Simulation summary

We ran DFT-HSE06 on Cd substituting for Ag (site 2 of 2) in Ag2CuPTe4 [I-4] (1 in 8) and found that its calculated widest gap near the Fermi level is 0.254 eV and its calculated gap between filled and empty levels is 0.000 eV.

When MgMoO4 [Cmcm] is calculated with BEEF-vdW, the calculated widest gap near the Fermi level is 4.140 eV and the calculated gap between filled and empty levels is 4.140 eV. Experimentally, MgMoO4 (C2/m) has a band gap of 4.97 eV (single crystal, optical absorption edge).